Crystal  Space group  Case  Method  Remark  Result  experiment
Sr4MoFe3O12  #123  -  PET-OMat-S (machine-learned potential)  -  volume 12.4 A^3/atom  -
SnO  #31  -2% [001] uniaxial strain  PBE+D3(BJ)  -  effective mass of electrons 0.31 m_0  -
CNb2  #164  -  PET-MAD-S 1.6 (machine-learned potential)  -  incompressibility 203 GPa  -
CrGeTe3  -  2D form, biaxial in-plane strain ε = +1.2%  LDA  -  maximum local spin moment 3.255 μ_B  -
Na3Cd  Fm-3m  -  PBEsol  -  softest optical mode frequency at q = 0 (negative if unstable) 74.53 cm^-1  -
ordered CdTe0.5Se0.5  #115  under biaxial strain of -2.4% in the (110) plane  Stillinger-Weber (force field)  -  strain energy per atom 8.817 meV per atom; average of the two in-plane principal stresses (tension taken as positive) -1.955 GPa  -
Cu2CoZr2F14  C2/m  -  PBE+U  -  volume 14.1 A^3/atom  -
Ti4Pd7Ge6  #229  -  PBEsol  -  volume 15.4 A^3/atom  -
SnReS3Se  #156  at a pressure of 1 GPa  rVV10  -  ΔV/V0 -2.554 %  -
Ca3Ag3P2As  #174  -  PET-OMat-S (machine-learned potential)  without LO-TO splitting  ω_max(Γ) 241 cm^-1  -
KNi2PBr  #107  -  PBE  without LO-TO splitting  ω_max(Γ) 355 cm^-1  -
BaLi2Se2  #139  -  WC  -  softest optical mode frequency at q = 0 (negative if unstable) 72.21 cm^-1  -
ferroelectric LiTaO3  R3c  -1.2% biaxial strain in the (11-20) plane  PBEsol  -  lattice parameter a 5.107 Å; unit cell dimension c 13.61 Å; density 7.571 g/cm3; mean nearest-neighbour distance 1.937 Å; min. Li–1NN distance 2.008 Å; longest Li bond length in the first coordination shell 2.288 Å  unstrained LiTaO3 (hexagonal, R3c): a = 5.15, c = 13.77 Å (single crystal); unstrained LiTaO3 (trigonal, R3c): density = 7.451 g/cm³ (293 K)
KNaI2  R-3m  +3% biaxial strain in the (0001) plane, other dimensions held  PBEsol  -  softest optical mode frequency at q = 0 (negative if unstable) 45.54 cm^-1  -
A15 Mo3Ga  -  -  PET-OMat-S (machine-learned potential)  -  volume 15.2 A^3/atom  volume = 15.05 Å³/atom (2 K, diffraction)
Ti2CS2  #139  at a pressure of 8 GPa  LDA  -  volume 14.3 A^3/atom  -
InS  #186  -  PBEsol  doubtful  DOS near EF (about ±0.2 eV) 0.475 states/eV per atom; average Fermi velocity 5.614 10⁵ m/s  -
SrCaAsI  #25  -  r²SCAN  -  volume 44.7 A^3/atom  -
SnGe2  #187  under biaxial strain of +1% in the (0001) plane  PBE  -  lattice parameter a 4.315 Å; unit cell dimension c 21.08 Å; density 5.158 g/cm3; mean nearest-neighbour distance 2.579 Å; min. Ge–1NN distance 2.506 Å; longest Ge bond length in the first coordination shell 2.706 Å  -
AuAgSn3  C2  -  PBEsol  -  DOS near EF (about ±0.2 eV) 0.369 states/eV per atom  -
cassiterite (SnO2)  -  under biaxial strain of +0.75% in the (110) plane  LDA  -  effective mass of electrons 0.17 m_0  unstrained SnO2 (P42/mnm): electron mass = 0.3 m_e (density-of-states)
D019 Fe3Sn  #194  under biaxial strain of -0.5% in the (0001) plane  PET-OMat-S (machine-learned potential)  -  strain energy per atom 0.585 meV per atom; average of the two in-plane principal stresses (tension taken as positive) -1.348 GPa  -
MgNiTi2O6  R3  at 7.5 GPa  revPBE  -  maximum local spin moment 1.493 μ_B  -
Fe3Ge2  #187  -  LDA  -  ΔEf -0.16 eV atom⁻¹  -